| formula | symmetry | case | method | remark | result | observed |
|---|---|---|---|---|---|---|
| monoclinic BiLuBa₂O₆ | C2/m | - | DFT (r2SCAN) | doubtful | mh* (harmonic average over directions) 1.031 m_0 | - |
| orthorhombic BiYLa₂O₄Te₂ | Amm2 | - | DFT (r2SCAN) | - | ΔHf -2.72 eV/atom | - |
| cubic FeMnCs₂C₆N₆ | Fm3̄m | - | vdW-DF-cx | doubtful: it includes the strain energy of another functional's geometry | ΔHf -0.19 eV/atom | - |
| VS2 | R-3m | - | hybrid DFT (HSE06) | not the ground state; doubtful | density of states N(E) averaged over approximately EF ± 0.2 eV 0.591 states/eV per atom; mean Fermi speed 3.908 10⁵ m/s | - |
| MgCdPt3Si | R3m | - | DFT (PBEsol) | - | density of states N(E) averaged over approximately EF ± 0.2 eV 0.211 states/eV per atom | - |
| triclinic C₂₆H₃₄N₄ | P1̄ | - | GAM | doubtful | mh* (harmonic average over directions) 3.085 m_0 | - |
| CaInBr6 | Fm-3m | - | SCAN+rVV10 | - | ΔHf -1.27 eV/atom | - |
| rhombohedral Zn₂Be₂STe₃ | R3m | - | r²SCAN+D4 | - | calculated band gap 1.18 eV | - |
| triclinic C₂₀H₂₀F₆O₄PS₁₂ | P1̄ | pressure: 1 GPa | DFT (r2SCAN) | - | density of states N(E) averaged over approximately EF ± 0.4 eV 0.064 states/eV per atom | - |
| trigonal InGeTe₃ | P3̄1m | biaxial ε∥ = -0.5%, (0001) plane | rev-vdW-DF2 | - | calculated band gap 0.17 eV | - |
| C15 Ni₂Sc | - | pressure: 2.5 GPa | DFT (PBEsol) | - | softest optical mode frequency at q = 0 (negative if unstable) 112.3 cm^-1 | - |
| tetragonal PbFeBa₂N₆ | P4/mmm | - | DFT (PBEsol) | - | total magnetic moment per atom 0.34 μB/atom | - |
| orthorhombic NiPtCoFe | Pmmm | biaxial ε∥ = -1%, (001) plane | DFT (PBEsol) | - | total magnetic moment per atom 1.37 μB/atom | unstrained NiPtCoFe (alloy, Fm-3m): saturation moment per atom 1.452 μB (50 K, isothermal magnetization) |
| monoclinic CdN₃ | P2₁/c | pressure: 12 GPa | r²SCAN+D3(BJ) | - | mean atomic volume 12.1 Å³ per atom | - |
| V2AlC | R-3m | - | BLYP | doubtful: it includes the strain energy of another functional's geometry | ΔHf -0.46 eV/atom | V2AlC (P63/mmc): formation enthalpy -188 kJ/mol (give or take 0.037, at 298 K, from a reaction's equilibrium temperature) |
| rhombohedral Zn₃Be₂Se₂Te₃ | R3m | - | MGGAC | - | calculated band gap 2.39 eV | - |